First-principles data

As measured, KHg2 (Imma) has a volume of 30.55 Å³/atom (diffraction). r2SCAN gives orthorhombic intermetallic KHg2 (Imma, #74) a volume of 31.7 Å³/atom.
r²SCAN+U predicts that orthorhombic niobium vanadium oxide (NbV3O8) (Immm, #71) has a volume of 10.4 Å³/atom.
r²SCANh predicts that orthorhombic lanthanum hafnium tantalum oxide (LaHfTaO6) (Pna2_1, #33) has a volume of 13.3 Å³/atom.
r2SCAN predicts that Ti5Be2B8 (Amm2) has a volume of 8.9 Å³/atom.
HSEsol gives monoclinic thallium gold scandium chloride (TlAu2ScCl6) (C2/m, #12) a volume of 31.9 Å³/atom.
r2SCAN gives tetragonal intermetallic ZrNb2Sn (P4_2/mmc, #131) a volume of 19.8 Å³/atom.
r²SCAN+rVV10 predicts that tetragonal BeSiP2 (I-42d, #122) has a volume of 16.6 Å³/atom.
r2SCAN predicts that CuVF5 (C2/c) has a volume of 12.4 Å³/atom.
Measurements on Ti5O9 (P-1) find a volume of 10.61 Å³/atom (diffraction). PBEsol predicts that monoclinic titanium oxide (Ti5O9) (C2/m, #12) has a volume of 10.8 Å³/atom.
r2SCAN predicts that cubic intermetallic Hf2RhIr (Fm-3m, #225) has a volume of 17.2 Å³/atom.
r2SCAN gives monoclinic cesium aluminum selenide (CsAlSe2) (C2/c, #15) a volume of 34.8 Å³/atom.
Experiment gives HfCo3B2 (P6/mmm) a volume of 10.27 Å³/atom (diffraction). r2SCAN gives hexagonal hafnium cobalt boride (HfCo3B2) (P6/mmm, #191) a volume of 10.0 Å³/atom.
r²SCAN+rVV10 predicts that trigonal Ge3TeSe2 (P3m1, #156) has a volume of 24.3 Å³/atom.
r2SCAN gives tetragonal intermetallic HgZn10Tl (I4_1/amd, #141) a volume of 16.8 Å³/atom.
Experimentally, GeS (Pnma) has a volume of 20.48 Å³/atom (diffraction). optB86b-vdW predicts that monoclinic GeS (P2_1/m, #11) has a volume of 20.9 Å³/atom.
r2SCAN gives CsNaCaI3Br (Cmc21) a volume of 41.1 Å³/atom.
r2SCAN gives orthorhombic tantalum vanadium phosphide (TaV2P) (Cmcm, #63) a volume of 13.9 Å³/atom.
r²SCAN+rVV10 gives RaGe2Te3Se2 (Fd-3m) a volume of 33.4 Å³/atom.
r2SCAN predicts that trigonal sodium indium sulfide (NaIn2S3) (P-3m1, #164) has a volume of 21.4 Å³/atom.
When V2WO6 (P42/mnm) is measured, the volume is 10.54 Å³/atom (diffraction). r²SCAN+U predicts that trigonal vanadium tungsten oxide (V2WO6) (P321, #150) has a volume of 10.6 Å³/atom.
r²SCAN+U gives KCuFe2O4 (P-6m2) a volume of 12.0 Å³/atom.
r2SCAN gives monoclinic K2NaTlZn6O8 (P2_1, #4) a volume of 14.8 Å³/atom.
revTPSS gives monoclinic lanthanum boride (LaB3) (C2/c, #15) a volume of 12.7 Å³/atom.
r2SCAN predicts that hexagonal tantalum copper carbide (Ta2CuC) (P6_3/mmc, #194) has a volume of 13.7 Å³/atom.